Simulation summary

At the DFT-LDA level, YHf3N2 in P63/mmc shows a volume of 15.5 Å^3/atom. According to hybrid DFT (HSE06), La$_{2}$TaO$_{6}$H in P2$_{1}$/c has a volume of 12.3 Å^3/atom. At the DFT (r2SCAN) level, IrRhB$_{2}$ in P$\bar{6}$m2 shows a volume of 10.3 Å^3/atom. At the DFT (r2SCAN) level, Pd4Ag3Hg in P4/mmm shows a volume of 16.4 Å^3/atom. At the DFT (r2SCAN) level, AuCu$_{5}$CsP$_{2}$ in P4/nmm shows a volume of 18.8 Å^3/atom. At the DFT (r2SCAN) level, VCr$_{2}$FeMgLiO$_{8}$ in P$\bar{1}$ shows a volume of 10.2 Å^3/atom. At the r2SCAN+rVV10 level, ZnB2O4 in I-42d shows a volume of 9.1 Å^3/atom. In experiments on GaTe (C2/m), the volume is 29.94 Å³/atom (diffraction). At the r2SCAN+D4 level, monoclinic GaTe in C2/m shows a volume of 30.7 Å^3/atom. At the r2SCAN+rVV10 level, LaAsS in Pnma shows a volume of 23.7 Å^3/atom. According to DFT (r2SCAN), Ni$_{2}$Pr$_{2}$Li in Immm has a volume of 21.0 Å^3/atom. At the DFT (r2SCAN) level, Zn17Ti15N32 in P1 shows a volume of 12.0 Å^3/atom. According to DFT (r2SCAN), Ag3Po2 in Immm has a volume of 25.4 Å^3/atom. At the r2SCAN+rVV10 level, GdPd15PSe31 in P1 shows a volume of 22.2 Å^3/atom. According to vdW-DF3-opt2, Tl$_{2}$Ge$_{7}$S$_{8}$ in P2$_{1}$/c has a volume of 22.5 Å^3/atom. At the DFT (r2SCAN) level, Pt$_{6}$Co$_{3}$Nb$_{20}$Si in Pm shows a volume of 16.5 Å^3/atom. According to DFT (r2SCAN), Ir$_{15}$Os$_{3}$W$_{14}$ in P1 has a volume of 14.8 Å^3/atom. At the DFT (r2SCAN) level, Ti3Si in P63/mmc shows a volume of 15.4 Å^3/atom. According to r2SCAN+rVV10, Pb$_{2}$Nb$_{5}$Te$_{2}$ in I4/mmm has a volume of 23.4 Å^3/atom. At the r2SCAN+U+rVV10 level, V$_{6}$RuGaCu$_{5}$O$_{23}$ in P2$_{1}$ shows a volume of 11.1 Å^3/atom. According to HSEsol, Cu$_{4}$SrBaO$_{4}$ in I$\bar{4}$m2 has a volume of 15.2 Å^3/atom. At the DFT (r2SCAN) level, Bi3RhNb11WO36 in P1 shows a volume of 13.0 Å^3/atom. At the DFT (r2SCAN) level, Mo$_{3}$InTe$_{3}$ in P6$_{3}$/m shows a volume of 26.2 Å^3/atom. At the hybrid DFT (HSE06) level, GaCd$_{2}$CuS$_{4}$ in Cm shows a volume of 23.0 Å^3/atom. At the DFT (r2SCAN) level, Ba$_{3}$Tl$_{2}$O$_{6}$ in I4/mmm shows a volume of 18.4 Å^3/atom. According to DFT (r2SCAN), Al$_{7}$Ni$_{2}$Mn$_{7}$ in P4/mmm has a volume of 13.3 Å^3/atom. According to DFT (r2SCAN), AlMg$_{2}$B$_{5}$ in R$\bar{3}$m has a volume of 9.7 Å^3/atom. According to DFT (r2SCAN), PtCo$_{3}$N in P6$_{3}$/mmc has a volume of 11.0 Å^3/atom. At the DFT (r2SCAN) level, LiNiSn in P21/m shows a volume of 15.2 Å^3/atom. According to DFT (r2SCAN), WHfN$_{2}$ in P6$_{3}$/mmc has a volume of 10.8 Å^3/atom. According to r2SCAN+rVV10, Nb5Tl2Te2 in P4/mmm has a volume of 22.7 Å^3/atom. At the r2SCAN+rVV10 level, ZnCdHg$_{2}$Te$_{4}$ in I$\bar{4}$ shows a volume of 32.9 Å^3/atom. At the r2SCAN+rVV10 level, SnIn$_{2}$CdP$_{4}$ in I$\bar{4}$ shows a volume of 25.3 Å^3/atom.